DFT results

Compound & Space group & Case & Method & Result & lab value \\
\hline
Cs2WO4 & Pnma & - & r2SCAN+rVV10 & cell volume per atom 23 Å³ per atom & - \\
Re3Al2Si4 & C2/m & - & GGA-PBEsol & cell volume per atom 13 Å³ per atom & - \\
MgNb2O6 & P-3 & - & r²SCAN & B0 124 GPa & - \\
Na2LuScO4 & C2/m & - & r2SCAN+rVV10 & mass density 5.60 g/cc; cohesive energy Ec 5.92 eV per atom & - \\
CsRh4Ge3 & P4/mmm & (001) surface & r2SCAN+rVV10 & electron work function 0.8 eV & - \\
NaCa3GaAs2Te2 & P2_1/c & - & r2SCAN+rVV10 & mass density 4.22 g/cc; energy above the convex hull of competing phases 37 meV atom⁻¹; cohesive energy Ec 3.75 eV per atom & - \\
chalcopyrite CuInS2 & I-42d & - & r2SCAN+rVV10 & cell volume per atom 21 Å³ per atom & volume 21.20 Å³/atom (diffraction) \\
Y3Ir4Tl2 & I4/mmm & - & r²SCAN & computed band gap 0.0 eV & - \\
Zn4TeSe3 & P3m1 & - & HSE06 with spin-orbit coupling & computed band gap 1.2 eV & - \\
Mn2Pd5Pb & C2/m & - & r²SCAN & maximum local magnetic moment 4.16 μB; net magnetization 0.00 T; unsigned degree of spin polarisation at EF 17 %; ferromagnetic stabilization energy relative to the lowest competing magnetic order -129 meV per magnetic atom & - \\
Ga2Ti2O7 & P2_1/c & - & r²SCAN & B0 87 GPa & - \\
LaCu11Ga & C2/m & - & r²SCAN & S adsorption energy (r2SCAN) -2.27 eV & - \\